{"compound": "HfNbW2Mo4", "space_group": "P4/mmm, No. 123", "method": "SevenNet-0 (machine-learned potential)", "volume [Å³ per atom]": 16.8}
{"compound": "BaPbHf2O6", "space_group": "P4/mmm, No. 123", "system": "+0.8% biaxial strain parallel to (001)", "method": "SevenNet-0 (machine-learned potential)", "volume [Å³ per atom]": 14.8}
{"compound": "inverse perovskite Ba3PbO", "space_group": "Pm-3m", "observed": "volume 32.54 Å³/atom (diffraction)", "method": "revPBE+D3(BJ)", "volume [Å³ per atom]": 32.9}
{"compound": "Co2PtPd", "space_group": "Cmmm", "system": "-2% uniaxial strain along [001]", "method": "EAM (force field)", "volume [Å³ per atom]": 12.9}
{"compound": "PbSi4C5", "space_group": "R3m, No. 160", "system": "-1.2% biaxial strain parallel to (0001)", "method": "PET-OMat-S (machine-learned potential)", "volume [Å³ per atom]": 11.7}
{"compound": "Al5N3As2", "space_group": "I-4m2", "method": "LAK", "volume [Å³ per atom]": 14.6}
{"compound": "ordered Ga0.5Al0.5", "space_group": "R-3m, No. 166", "method": "MACE-MPA-0 (machine-learned potential)", "volume [Å³ per atom]": 17.3}
{"compound": "ScBiO3", "space_group": "P63/mmc", "observed": "ScBiO3 (C2): volume 13.73 Å³/atom (diffraction)", "method": "DFT-PBEsol", "volume [Å³ per atom]": 15.0}
{"compound": "Ca2Co12As7", "space_group": "P-3, No. 147", "method": "DFT-PBE", "volume [Å³ per atom]": 13.5}
{"compound": "SrSc2ZrO6", "space_group": "P4/mmm, No. 123", "method": "DFT-PBEsol", "volume [Å³ per atom]": 12.4}
{"compound": "Si2CGe", "space_group": "P3m1, No. 156", "method": "DFT-PBEsol", "volume [Å³ per atom]": 15.0}
{"compound": "PtS2", "space_group": "P-3m1, No. 164", "observed": "volume 18.26 Å³/atom (diffraction)", "method": "PBE+D3(BJ)", "volume [Å³ per atom]": 17.3}
{"compound": "Co3NiSi8", "space_group": "I4/mmm, No. 139", "method": "SCAN", "volume [Å³ per atom]": 12.5}
{"compound": "CoCuAl5", "space_group": "Cm, No. 8", "system": "-1% biaxial strain parallel to (010)", "method": "PET-OMat-S (machine-learned potential)", "volume [Å³ per atom]": 14.2}
{"compound": "Cs2PbZnBr6", "space_group": "P4/mmm, No. 123", "system": "external pressure of 1.5 GPa", "method": "DFT-PBE", "volume [Å³ per atom]": 35.3}
{"compound": "Sr4In2PN", "space_group": "Amm2, No. 38", "system": "+1% strain applied along the [100] axis", "method": "PET-OMAD-S (machine-learned potential)", "volume [Å³ per atom]": 29.1}